Simulation summary

optB88-vdW predicts that La2LuAlO6 (space group C2/m, monoclinic) (uniaxial strain ε = -2.4% along [010]) has an electron effective mass m* of 0.89 m_e. PBE+D3 gives trigonal Se (space group P3221) (at 4 GPa) a cell volume per atom of 23.3 Å3/atom. Measurements on Se (P3121) at ambient pressure find a volume of 26.10 Å³/atom (diffraction). MACE-MPA-0 (machine-learned potential) predicts that AuPdSn2 (space group P-31m) has a C44 of 26.93 GPa, an isotropic Poisson ratio (VRH) of 0.380, a longitudinal acoustic velocity (polycrystalline average) of 3.299 km/s, a speed of sound (shear waves, polycrystal) of 1.452 km/s and a Debye temperature from elastic constants of 173.6 K. HSE06@PBE predicts that a nanosheet of SnMgO2 (biaxially strained in plane by +1%) has an E_vac − E_CBM of 2.69 eV. AM05 predicts that GaScAl2O6 (space group R3, rhombohedral) ((0001) biaxial strain, ε = -1.5%) has an electron effective mass m* of 0.47 m_e. GLLB-SC gives W4SeS7 (space group R3m, rhombohedral) a calculated minimum direct band gap of 2.015 eV. GGA-PBEsol predicts that InGaN2 (space group P3m1, trigonal) has a calculated minimum direct band gap of 0.208 eV. Experimentally, In0.5Ga0.5N (alloy, wurtzite, P63mc) has a band gap of 1.75 eV (film, 295 K, optical absorption). r²SCAN predicts that Ni3Ag3Sn2 (space group P4mm, tetragonal) (6 GPa) has a calculated VBM–CBM gap of 0.00 eV. PW91 gives CaMnBi2 (space group P4/nmm, tetragonal) (sheared by +3% between the [110] and [001] axes) (remark: not the ground state) an electronic DOS in a window of about ±0.2 eV centered on the Fermi energy of 0.694 states/eV per atom, a spin polarization near EF of -25.23 %, a maximum site-projected spin moment of 4.058 μ_B, a strain energy of 1.532 meV/atom and a τ_shear of 0.576 GPa. As measured, unstrained CaMnBi2 (P4/nmm) has an ordered moment of 3.68 μB (single crystal, for Mn, 50 K, single-crystal neutron diffraction). GGA-PBEsol predicts that Zr2Ti2VN5 (space group R3m, rhombohedral) has a unit-cell edge length a of 3.065 angstrom, a c lattice constant of 37.34 angstrom, a density of 6.543 g cm⁻³, a mean nearest-neighbor separation of 2.146 angstrom, a min. Ti–1NN distance of 2.112 angstrom and a longest Ti–neighbour distance in the first coordination sphere of 2.146 angstrom. revPBE gives RuPtCu2Al8 (space group C2, monoclinic) a formation energy of -0.35 eV per atom. MACE-MPA-0 (machine-learned potential) gives CaPbSe2 (space group R-3m, rhombohedral) a formation energy of -1.28 eV per atom. GGA-PBEsol predicts that O3-NaRhO2 (space group R-3m) (-3% biaxial strain in the (0001) plane) has a lowest Γ-point phonon frequency excluding acoustic modes (imaginary reported as negative) of 182.7 cm-1, a mean electronic dielectric constant ε∞ of 6.480 and a directionally averaged long-wavelength refractive index of 2.546. GGA-PBE gives cubic strontium hafnate (space group Pm-3m, cubic) a calculated minimum direct band gap of 4.115 eV. In experiments on SrHfO3 (Pnma), the band gap is 6.1 eV (film, spectroscopic ellipsometry). PET-MAD-S 1.6 (machine-learned potential) predicts that BaBeS4 (space group P21/c, monoclinic) has an arithmetic mean of the Voigt and Reuss shear moduli of 21.66 GPa, a Hill-averaged Young's modulus of 56.53 GPa, an isotropic Poisson ratio (VRH) of 0.305, a longitudinal acoustic velocity (polycrystalline average) of 4.729 km/s, a speed of sound (shear waves, polycrystal) of 2.505 km/s and a Debye temperature from elastic constants of 297.4 K. CHGNet 0.3.0 (machine-learned potential) predicts that Ge2STe (space group Pm, monoclinic) (sheared by +4.5% between the [001] and [010] axes) has a strain energy of -1.491 meV/atom and a τ_shear of 0.073 GPa. EAM (force field) gives AgAl (space group P-6m2, hexagonal) ((0001) biaxial strain, ε = -0.8%) (remark: doubtful: it relaxed to a cell whose proportions differ from the given one's by over 8%) a strain energy of 1.463 meV/atom and a mean in-plane stress σ∥ (positive = tensile) of -1.781 GPa. rev-vdW-DF2 gives GeSiC2 (space group P-6m2) (at 2 GPa) a cell volume per atom of 14.2 Å3/atom. WC gives a nanosheet of molybdenum diselenide an ionization potential (IP) of 5.33 eV. PW91 gives LaMn2Li3 (space group P6/mmm, hexagonal) (uniaxial strain ε = +1.2% along [1-100]) an electronic DOS in a window of about ±0.4 eV centered on the Fermi energy of 0.760 states/eV per atom and a maximum site-projected spin moment of 3.541 μ_B. rigid-ion Morse (force field) gives orthorhombic perovskite BTO ((001) biaxial strain, ε = -0.8%) (remark: doubtful) a cell volume per atom of 12.7 Å3/atom. In the lab, unstrained BaTiO3 (Amm2) shows a volume of 12.87 Å³/atom (diffraction). HSE06@PBE predicts that calcium orthostannate (space group Pbam, orthorhombic) (uniaxial strain ε = -1% along [001]) has a calculated minimum direct band gap of 4.383 eV. Experimentally, unstrained Ca2SnO4 (Pbam) has a band gap of 5.05 eV. GGA-PBE predicts that FeCoPtNi (space group Pmmm, orthorhombic) ((001) biaxial strain, ε = -1%) has a cell volume per atom of 12.4 Å3/atom. GGA-PBE predicts that BaPbHf2O6 (space group P4/mmm) has a formation energy of -2.97 eV per atom. PBE+D3(BJ) predicts that aluminium chloride (space group C2/m, monoclinic) ((001) biaxial strain, ε = -1.5%) has a static εr of 5.6. GGA-PBEsol gives TiRuIrAl (space group P4mm, tetragonal) a unit-cell edge length a of 3.042 angstrom, a c lattice constant of 5.978 angstrom, a density of 11.05 g cm⁻³, a mean nearest-neighbor separation of 2.601 angstrom, a min. Ir–1NN distance of 2.628 angstrom and a longest Ir–neighbour distance in the first coordination sphere of 3.042 angstrom. GGA-PBEsol predicts that GeSi7C8 (space group P3m1, trigonal) has a speed of sound (shear waves, polycrystal) of 7.082 km/s and a Debye temperature from elastic constants of 1059 K. r²SCAN predicts that Ti3Mo4 (space group C2/m) has a formation energy of -0.12 eV per atom. DFT-LDA predicts that WTa2Ge2Si4 (space group C2, monoclinic) has an electronic DOS in a window of about ±0.2 eV centered on the Fermi energy of 0.311 states/eV per atom. HSE gives Sc2Ge2S5 (space group P-3m1) a calculated VBM–CBM gap of 1.37 eV. PET-OMat-S (machine-learned potential) predicts that HgZn3S3Se (space group P3m1) has a C44 of 21.73 GPa, an isotropic Poisson ratio (VRH) of 0.315, a longitudinal acoustic velocity (polycrystalline average) of 4.162 km/s, a speed of sound (shear waves, polycrystal) of 2.162 km/s and a Debye temperature from elastic constants of 255.0 K. DFT-LDA predicts that LaYAl2O6 (space group R32, rhombohedral) has a lowest Γ-point phonon frequency excluding acoustic modes (imaginary reported as negative) of -91.46 cm-1, a mean electronic dielectric constant ε∞ of 4.480, a directionally averaged long-wavelength refractive index of 2.117 and a birefringence n∥ − n⊥ relative to the optic axis of -0.035.